Calculated properties

Na2ClF (space group P4/mmm, #123), (1 1 0) surface plane, 13.3 Å thick layer by HSE → ionization potential 8.06 eV
CdSnS2 (space group R3m, #160), ultrathin sheet, 3-layer slab by revTPSS (remark: doubtful) → ionization potential 6.21 eV
9R-ZnS (space group R3m), (11-20) surface, 7.5 Å film by HSE → ionization potential 6.83 eV [observed: ZnS (phase not stated): ionisation energy = 7.5 eV]
ordered SnS1.5Se0.5 (space group Cm, #8), ultrathin sheet, 2-layer slab by DFT-LDA (remark: doubtful) → ionization potential 6.23 eV
InGaAlSb3 (space group P3m1), (11-20) surface, 6.7 Å film by HSE → ionization potential 5.09 eV
AlBAs2 (space group R3m, #160), (11-20) surface plane, 9.2 Å thick layer by GGA-PBE → ionization potential 4.92 eV
Mg2CdO3 (space group C2/m, #12), (1 0 0) surface plane, 19.8 Å thick layer by GGA-PBEsol → ionization potential 4.77 eV
Al6SbAs5 (space group P31m, #157), (10-10) surface plane, 12.2 Å thick layer by SCAN → ionization potential 5.48 eV
aluminum antimonide (AlSb) (space group F-43m, #216), (1 1 0) surface plane, 10.8 Å thick layer by DFT-LDA → ionization potential 5.04 eV [observed: ionisation energy = 5.22 eV ((110) face)]
WSeTe (space group R3m, #160), ultrathin sheet, 3-layer slab by PBE0@PBE (remark: doubtful: the step to a band edge, which was taken from another method's bands, may not hold here) → ionization potential 5.84 eV
ZrTiO4 (space group I41/a), (001) surface, 5.2 Å film by DFT-LDA → ionization potential 7.48 eV
Li2AgAlN2 (space group Pmn21), (100) surface, 4.8 Å film by DFT-LDA (remark: doubtful: the cells may differ in a second way, such as a distortion that only some of them made, so their differences needn't come from the stated change) → ionization potential 3.68 eV
ordered W0.5Mo0.5S2, substitutional In on the W site in a sheet, 1-in-6 replacement by HSE → ionization potential 6.15 eV
tetragonal lead tungstate, (0 0 1) surface plane, 8.9 Å thick layer by GGA-PBEsol → ionization potential 6.98 eV
1T-SnSe2 (space group P-3m1), sheet, 3 layers by DFT-LDA → ionization potential 6.12 eV
SnSi3 (space group P3m1), (11-20) surface, 4.0 Å film, hydrogen-capped by HSEsol → ionization potential 5.96 eV
Cs2FI (space group R-3m, #166), (11-20) surface plane, 7.2 Å thick layer by GGA-PBEsol → ionization potential 4.57 eV
rock-salt ytterbium monosulfide (space group Fm-3m, #225), (0 0 1) surface plane, 14.1 Å thick layer by HSEsol (remark: 4f levels left out) → ionization potential 5.68 eV
ordered Cd0.5Hg0.5S, thin (11-20)-oriented layer, ~8 Å slab cut parallel to the {110} planes of the cubic parent structure by DFT-LDA → ionization potential 6.06 eV
ordered InSe0.625S0.375 (space group Cm, #8), ultrathin sheet, 1-layer slab by PBE+D3(BJ) → ionization potential 6.10 eV
lithium thiogallate (LiGaS2) (space group P-3m1, #164), (10-10) surface plane, 9.2 Å thick layer by PBE+D3(BJ) → ionization potential 6.23 eV
CuPt-ordered GaP0.5As0.5, (11-20) surface plane, 6.0 Å thick layer by WC+SOC → ionization potential 5.23 eV
3R-tungsten disulfide, ultrathin sheet, 4-layer slab by PBE+D3(BJ) (remark: doubtful) → ionization potential 4.91 eV [observed: WS2 (R3m): ionisation energy = 5.74 eV (film, 1 layer)]
InAlPSb (space group R3m, #160), (11-20) surface plane, 10.8 Å thick layer by GGA-PBE → ionization potential 5.00 eV
SnGeS2 (space group Pmc21), sheet, 4 layers by r²SCAN (remark: doubtful) → ionization potential 3.62 eV
Zn3SSe2 (space group P63mc, #186), (10-10) surface plane, 3.4 Å thick layer by HSEsol → ionization potential 6.44 eV
ordered Cs0.5Rb0.5I, thin (11-20)-oriented layer, roughly 11 Å in thickness, a {110} face of the cubic parent, outermost rubidium substituted with thallium by revPBE+D3(BJ) → ionization potential 5.24 eV
InScO3 (space group P3m1, #156), (11-20) surface plane, 10.1 Å thick layer by HSE → ionization potential 5.26 eV
B2CSe, sheet by GGA-PBE (remark: doubtful) → ionization potential 3.83 eV
Ga2AlPAs2 (space group P3m1), (11-20) surface, 4.0 Å film by GGA-PBEsol → ionization potential 5.51 eV
β-tin nitride (space group P63/m, #176), (0001) surface plane, 8.6 Å thick layer by GGA-PBEsol → ionization potential 5.79 eV [observed: Sn3N4 (Fd-3m): ionisation energy = 5.9 eV (film)]
wurtzite InAs (space group P63mc), (11-20) surface, 10.7 Å film by GGA-PBEsol → ionization potential 5.03 eV [observed: InAs (F-43m): ionisation energy = 5.3 eV (photoemission threshold)]